| crystal | space group | functional | result | measured |
|---|---|---|---|---|
| IrAs3 | Im-3 | vdW-DF3-opt2 | polycrystalline shear modulus G 86.1 GPa; E_iso 213 GPa; isotropic Poisson's ratio 0.234; stiffness matrix element C11 260 GPa; stiffness matrix element C12 70.3 GPa; stiffness matrix element C13 70.3 GPa | - |
| chalcopyrite AgGaSe2 | - | vdW-DF3-opt2 | polycrystalline shear modulus G 14.9 GPa; E_iso 41.1 GPa; isotropic Poisson's ratio 0.376; stiffness matrix element C11 71.9 GPa; stiffness matrix element C12 48.8 GPa; stiffness matrix element C13 48.1 GPa | C11 80.1 GPa (inelastic neutron scattering), C12 51.6 GPa (inelastic neutron scattering), C13 52.6 GPa (inelastic neutron scattering) |
| monazite EuPO4 | - | PBE+D3 | polycrystalline shear modulus G 52.8 GPa; E_iso 135 GPa; isotropic Poisson's ratio 0.281; stiffness matrix element C11 218 GPa; stiffness matrix element C12 55.4 GPa; stiffness matrix element C13 63.2 GPa | shear modulus 63 GPa (monazite), Young's modulus 162 GPa (monazite) |
| Re2C | P63/mmc | BLYP | polycrystalline shear modulus G 232 GPa; E_iso 572 GPa; isotropic Poisson's ratio 0.233; stiffness matrix element C11 640 GPa; stiffness matrix element C12 195 GPa; stiffness matrix element C13 181 GPa | - |
| cubic EuF2 | Fm-3m | r2SCANh | polycrystalline shear modulus G 33.8 GPa; E_iso 88.4 GPa; isotropic Poisson's ratio 0.308; stiffness matrix element C11 125 GPa; stiffness matrix element C12 52.7 GPa; stiffness matrix element C13 52.7 GPa | shear modulus 30.79 GPa (fluorite, single crystal, 300 K, Hill average of single-crystal constants, ultrasonic pulse), Poisson's ratio 0.294 (fluorite, single crystal, 300 K, Hill average of single-crystal constants, ultrasonic pulse), C11 121.6 GPa (fluorite, single crystal, 77 K, ultrasonic), C12 50.1 GPa (fluorite, single crystal, 77 K, ultrasonic) |
| LuMnO3 | P63cm | optB88-vdW | polycrystalline shear modulus G 74.8 GPa; E_iso 195 GPa; isotropic Poisson's ratio 0.305; stiffness matrix element C11 226 GPa; stiffness matrix element C12 116 GPa; stiffness matrix element C13 127 GPa | - |
| Ca2CuO3 | Immm | r2SCAN0 | polycrystalline shear modulus G 75.6 GPa; E_iso 190 GPa; isotropic Poisson's ratio 0.259; stiffness matrix element C11 204 GPa; stiffness matrix element C12 40.2 GPa; stiffness matrix element C13 47.4 GPa | - |
| monoclinic ZrO2 | P21/c | rev-vdW-DF2 | polycrystalline shear modulus G 88.3 GPa; E_iso 225 GPa; isotropic Poisson's ratio 0.277; stiffness matrix element C11 292 GPa; stiffness matrix element C12 163 GPa; stiffness matrix element C13 75.8 GPa | shear modulus 96 GPa (monoclinic, polycrystal, 298 K), Young's modulus 244 GPa (monoclinic, polycrystal, 298 K), Poisson's ratio 0.3 (monoclinic, ceramic) |
| tetragonal rutile SnO2 | - | PBE0 | polycrystalline shear modulus G 101 GPa; E_iso 262 GPa; isotropic Poisson's ratio 0.294; stiffness matrix element C11 260 GPa; stiffness matrix element C12 176 GPa; stiffness matrix element C13 157 GPa | shear modulus 101 GPa (single crystal, Voigt-Reuss-Hill average of ultrasonic elastic constants), Young's modulus 263 GPa (298 K), Poisson's ratio 0.29 (298 K), C11 261.7 GPa (single crystal), C12 177.2 GPa (single crystal), C13 155.5 GPa (cassiterite (rutile structure), 298 K) |
| zinc-blende ZnS | F-43m | rev-vdW-DF2 | polycrystalline shear modulus G 33.0 GPa; E_iso 86.1 GPa; isotropic Poisson's ratio 0.303; stiffness matrix element C11 99.4 GPa; stiffness matrix element C12 59.6 GPa; stiffness matrix element C13 59.6 GPa | shear modulus 33 GPa (cubic, polycrystal, 293 K), Young's modulus 75 GPa (zincblende), Poisson's ratio 0.31 (cubic, polycrystal, 293 K), C11 101 GPa (zincblende, single crystal, 298 K), C12 65 GPa (cubic, single crystal) |
| YCrO4 | I41/amd | PBE+U | polycrystalline shear modulus G 45.5 GPa; E_iso 121 GPa; isotropic Poisson's ratio 0.335; stiffness matrix element C11 194 GPa; stiffness matrix element C12 60.6 GPa; stiffness matrix element C13 83.5 GPa | - |
| olivine-type BeAl2O4 | - | rVV10 | polycrystalline shear modulus G 144 GPa; E_iso 353 GPa; isotropic Poisson's ratio 0.223; stiffness matrix element C11 398 GPa; stiffness matrix element C12 115 GPa; stiffness matrix element C13 97.6 GPa | shear modulus 158.58 GPa (olivine, 298 K, Hill average from single-crystal constants, ultrasonic pulse), Young's modulus 451 GPa (alexandrite), Poisson's ratio 0.3 |
| CaCu5-type LaNi5 | P6/mmm | vdW-DF2 | polycrystalline shear modulus G 43.5 GPa; E_iso 116 GPa; isotropic Poisson's ratio 0.328; stiffness matrix element C11 162 GPa; stiffness matrix element C12 93.3 GPa; stiffness matrix element C13 74.2 GPa | shear modulus 55.5 GPa (single crystal), Young's modulus 162.8 GPa (0 K, resonant ultrasound), Poisson's ratio 0.31 (ultrasound), C11 190 GPa (hexagonal), C12 96.9 GPa (hexagonal), C13 84.8 GPa (hexagonal) |
| Bi2ZnB2O7 | Pba2 | LDA | polycrystalline shear modulus G 50.9 GPa; E_iso 133 GPa; isotropic Poisson's ratio 0.307; stiffness matrix element C11 188 GPa; stiffness matrix element C12 78.0 GPa; stiffness matrix element C13 78.4 GPa | - |
| Eu3Fe5O12 | Ia-3d | BLYP | polycrystalline shear modulus G 57.0 GPa; E_iso 148 GPa; isotropic Poisson's ratio 0.297; stiffness matrix element C11 198 GPa; stiffness matrix element C12 83.4 GPa; stiffness matrix element C13 83.4 GPa | shear modulus 74.5 GPa (garnet, 298 K, Hill average of single-crystal stiffnesses), Young's modulus 192.6 GPa (garnet, 298 K, Hill average of single-crystal stiffnesses), Poisson's ratio 0.293 (garnet, 298 K, Hill average of single-crystal stiffnesses), C11 251 GPa (ultrasonic velocities), C12 107 GPa (garnet, single crystal, 300 K) |
| tetragonal LiLuF4 | I41/a | BEEF-vdW | polycrystalline shear modulus G 35.2 GPa; E_iso 92.0 GPa; isotropic Poisson's ratio 0.306; stiffness matrix element C11 126 GPa; stiffness matrix element C12 48.9 GPa; stiffness matrix element C13 54.4 GPa | - |
| chalcopyrite CuInSe2 | I-42d | r2SCAN+D4 | polycrystalline shear modulus G 23.3 GPa; E_iso 62.3 GPa; isotropic Poisson's ratio 0.337; stiffness matrix element C11 81.4 GPa; stiffness matrix element C12 54.3 GPa; stiffness matrix element C13 54.5 GPa | shear modulus 21.81 GPa (polycrystal, 295 K, from pulse-echo speeds of sound), Young's modulus 68.8 GPa (chalcopyrite, ultrasound), Poisson's ratio 0.35 (polycrystal, 295 K, from pulse-echo speeds of sound) |
| half-Heusler HfNiSn | F-43m | r2SCAN | polycrystalline shear modulus G 86.5 GPa; E_iso 215 GPa; isotropic Poisson's ratio 0.242; stiffness matrix element C11 265 GPa; stiffness matrix element C12 75.1 GPa; stiffness matrix element C13 75.1 GPa | shear modulus 65.9 GPa (half-Heusler, isotropic polycrystal, printed as c44, RUS), Young's modulus 161.1 GPa (half-Heusler, polycrystal, hot-pressed, RUS), Poisson's ratio 0.223 (half-Heusler, polycrystal, hot-pressed) |
| hexagonal Ti2InC | P63/mmc | r2SCANh | polycrystalline shear modulus G 111 GPa; E_iso 265 GPa; isotropic Poisson's ratio 0.192; stiffness matrix element C11 320 GPa; stiffness matrix element C12 74.4 GPa; stiffness matrix element C13 57.5 GPa | - |
| AlB2-type MgB2 | P6/mmm | revPBE | polycrystalline shear modulus G 115 GPa; E_iso 272 GPa; isotropic Poisson's ratio 0.182; stiffness matrix element C11 411 GPa; stiffness matrix element C12 55.7 GPa; stiffness matrix element C13 32.7 GPa | shear modulus 115.6 GPa (polycrystal, 295 K, resonant ultrasound spectroscopy), Young's modulus 385 GPa (single crystal, 60 mN load, inclusion grains in sintered sample, nanoindentation), Poisson's ratio 0.183 (ceramic, resonant ultrasound spectroscopy) |
| NaCl-type YbS | - | optB86b-vdW | polycrystalline shear modulus G 54.6 GPa; E_iso 130 GPa; isotropic Poisson's ratio 0.186; stiffness matrix element C11 187 GPa; stiffness matrix element C12 9.8 GPa; stiffness matrix element C13 9.8 GPa | - |
| tetragonal CaWO4 | - | rVV10 | polycrystalline shear modulus G 37.4 GPa; E_iso 97.7 GPa; isotropic Poisson's ratio 0.307; stiffness matrix element C11 149 GPa; stiffness matrix element C12 65.5 GPa; stiffness matrix element C13 50.5 GPa | shear modulus 37.18 GPa (tetragonal, 295 K, Hill average of single-crystal elastic constants), Young's modulus 96 GPa, Poisson's ratio 0.31 (tetragonal, 293 K, Hill average of measured adiabatic single-crystal elastic constants), C11 150.6 GPa (4.2 K, ultrasound velocities), C12 55.4 GPa (single crystal, 293 K), C13 50.4 GPa (single crystal, 293 K) |
| η′-Cu6Sn5 | - | LDA | polycrystalline shear modulus G 46.1 GPa; E_iso 121 GPa; isotropic Poisson's ratio 0.311; stiffness matrix element C11 179 GPa; stiffness matrix element C12 73.8 GPa; stiffness matrix element C13 71.6 GPa | shear modulus 35.9 GPa (ultrasonic pulse-echo), Young's modulus 112.3 GPa (η, monoclinic), Poisson's ratio 0.31 (ultrasonic pulse-echo) |
| rock-salt EuTe | - | r2SCAN0 | polycrystalline shear modulus G 24.3 GPa; E_iso 59.7 GPa; isotropic Poisson's ratio 0.228; stiffness matrix element C11 90.1 GPa; stiffness matrix element C12 9.7 GPa; stiffness matrix element C13 9.7 GPa | C11 93.6 GPa (single crystal, 77.6 K, ultrasonic velocities), C12 6.7 GPa (single crystal, 77.6 K, ultrasonic velocities) |
| hexagonal YbAgGe | P-62m | BLYP | polycrystalline shear modulus G 22.1 GPa; E_iso 58.4 GPa; isotropic Poisson's ratio 0.320; stiffness matrix element C11 76.3 GPa; stiffness matrix element C12 37.4 GPa; stiffness matrix element C13 46.7 GPa | C11 61.8 GPa (ZrNiAl type, single crystal, 4.2 K, ultrasonic phase comparison) |
| PbAlO(BO3) | Pnma | B3LYP | polycrystalline shear modulus G 47.6 GPa; E_iso 118 GPa; isotropic Poisson's ratio 0.242; stiffness matrix element C11 76.4 GPa; stiffness matrix element C12 32.7 GPa; stiffness matrix element C13 71.9 GPa | - |
| kagome CsTi3Bi5 | - | r2SCAN | polycrystalline shear modulus G 14.6 GPa; E_iso 36.9 GPa; isotropic Poisson's ratio 0.265; stiffness matrix element C11 81.2 GPa; stiffness matrix element C12 34.9 GPa; stiffness matrix element C13 11.8 GPa | - |
| perovskite CaSnO3 | - | HSE06 | polycrystalline shear modulus G 90.3 GPa; E_iso 230 GPa; isotropic Poisson's ratio 0.271; stiffness matrix element C11 306 GPa; stiffness matrix element C12 103 GPa; stiffness matrix element C13 119 GPa | shear modulus 88 GPa (powder, ultrasonic interferometry) |
| NaCaB5O6(OH)6·5H2O | P-1 | PBEsol | polycrystalline shear modulus G 22.8 GPa; E_iso 58.2 GPa; isotropic Poisson's ratio 0.276; stiffness matrix element C11 88.8 GPa; stiffness matrix element C12 20.7 GPa; stiffness matrix element C13 23.1 GPa | - |
| orthorhombic ZnSb | - | BEEF-vdW | polycrystalline shear modulus G 26.0 GPa; E_iso 64.4 GPa; isotropic Poisson's ratio 0.238; stiffness matrix element C11 66.5 GPa; stiffness matrix element C12 23.9 GPa; stiffness matrix element C13 26.3 GPa | shear modulus 32.2 GPa (at 300 K, from ultrasonic elastic constants), Young's modulus 80.6 GPa (single crystal, 300 K, Hill average of ultrasonic elastic constants), Poisson's ratio 0.253 (single crystal, 300 K, Hill average of ultrasonic elastic constants) |
| B4C | Cm | HSEsol | polycrystalline shear modulus G 214 GPa; E_iso 502 GPa; isotropic Poisson's ratio 0.173 | B4C (R-3m): Poisson's ratio 0.17 (ceramic, density 2.52 g/cm3); B4C (rhombohedral, R-3m): shear modulus 185 GPa, Young's modulus 448 GPa |
| α-WB | I41/amd | B3LYP | polycrystalline shear modulus G 199 GPa; E_iso 500 GPa; isotropic Poisson's ratio 0.257; stiffness matrix element C11 567 GPa; stiffness matrix element C12 230 GPa; stiffness matrix element C13 231 GPa | WB (β, orthorhombic Bf CrB-type, Cmcm): Young's modulus 608 GPa |